How well do first-principles methods describe Rb2SrCr2O8 (R-3m)?

Lattice constant c: calculated: HSE 22.01 Å | lab: 21.854 Å (298 K, powder X-ray diffraction)
Lattice constant a: calculated: HSE 5.779 Å | lab: 5.745 Å (298 K, powder X-ray diffraction)